Simulation summary

Compound  Space group  Method  Volume per atom [Å³ per atom]  experimental value
AgPdIrO4  Imma, no. 74  DFT-r2SCAN  13.0  -
C16H14ClNO3S  P1, no. 1  r²SCAN+rVV10  9.9  volume = 10.61 Å³/atom (273 K, diffraction)